Crystal & Symmetry & Case & lab value & Functional & Remark & Result \\
\hline
C4H5BrN2O & P-1 & -1% biaxial strain in the (001) plane & unstrained C4H5BrN2O (P-1): volume = 11.53 Å³/atom (293 K, diffraction) & r2SCAN+D3(BJ) & - & volume 10.8 Å3/atom \\
Cu2SnSeTe2 & Cmc2_1 & - & - & PBEsol & - & volume 26.3 Å3/atom \\
CsCoC4O4 & I-4 & -1.5% biaxial strain in the (001) plane & - & HSE06 & - & calculated minimum direct band gap 5.159 eV \\
CaFeN3 & Cmcm & - & - & PET-OMat-S (machine-learned potential) & - & volume 12.5 Å3/atom \\
VO2 & Pbcn & - & - & TASK & - & density of electronic states g(E) within roughly 0.4 eV on either side of the Fermi level 0.383 states/eV per atom; spin polarisation in the vicinity of the Fermi level 100 %; largest on-site spin moment 1.280 Bohr magnetons \\
Sc2CoIn & P4/mmm & - & - & PBEsol & without LO-TO splitting & top zone-centre optical mode 258 1/cm \\
FePtBi6 & C2/m & - & - & PET-OMat-S (machine-learned potential) & without LO-TO splitting & top zone-centre optical mode 208 1/cm \\
Hf2MoGe2 & P4/mbm & - & - & r2SCAN & - & K0 171 GPa \\
W4Se6TeS & P1 & - & - & rVV10 & - & density of electronic states g(E) within roughly 0.4 eV on either side of the Fermi level 0.280 states/eV per atom \\
Ca2MgRh2 & Immm & - & - & PBEsol & without LO-TO splitting & top zone-centre optical mode 309 1/cm \\
Mg2SO4 & P2/c & - & - & MACE-MPA-0+D3(BJ) (machine-learned potential) & - & formation energy from the elements -1.77 eV per atom \\
HfCuCd & P-62m & - & - & r2SCAN & - & volume 17.6 Å3/atom \\
CsLaTa2O6 & Fm-3m & - & - & SCAN & - & density of electronic states g(E) within roughly 0.2 eV on either side of the Fermi level 0.292 states/eV per atom \\
CuAg3V4O12 & Immm & -3% biaxial strain in the (001) plane & - & PBEsol+DMFT & - & highest long-lived on-site d-electron moment in the paramagnetic (PM) phase 0.702 Bohr magnetons; largest equal-time local magnetic moment of any d shell 1.522 Bohr magnetons; quasiparticle mass enhancement 1/Z 2.382 \\
PdSiSe3 & C2/m & +2% uniaxial strain along [100] & - & rev-vdW-DF2 & - & harmonic mean of the directional hole effective masses 1.363 m0; total energy per atom referenced to zero strain 0.631 meV per atom; uniaxial stress σ (positive in tension) 0.445 GPa \\
ordered Zr0.5Ti0.5O2 & I4_1md & at 12 GPa & - & PBEsol & - & relative change in volume ΔV/V0 -4.950 % \\
fluorite-type PbO2 & - & - & - & rSCAN & - & density of electronic states g(E) within roughly 0.2 eV on either side of the Fermi level 0.250 states/eV per atom; mean Fermi speed 2.117 10⁵ m/s \\
Ag2PbSnO4 & P-6m2 & - & - & MACE-MPA-0 (machine-learned potential) & without LO-TO splitting & top zone-centre optical mode 546 1/cm \\
AlCoNi2C & P4/mmm & - & - & PET-OMat-S (machine-learned potential) & - & volume 10.6 Å3/atom \\
NiOF3 & C2/m & - & - & r2SCAN & - & largest on-site spin moment 2.047 Bohr magnetons \\
Cr & Fm-3m & - & - & RPA@r2SCAN & - & energy relative to bcc 373.6 meV per atom \\
Pb2ZrO2Se2 & I4/mmm & - & - & SevenNet-0 (machine-learned potential) & - & formation energy from the elements -1.53 eV per atom \\
LiScPb2O6 & R3 & - & - & LDA & - & effective mass of electrons 0.41 m0 \\
Fe10InSn & C2/m & - & - & PBEsol & - & formation energy from the elements 0.08 eV per atom \\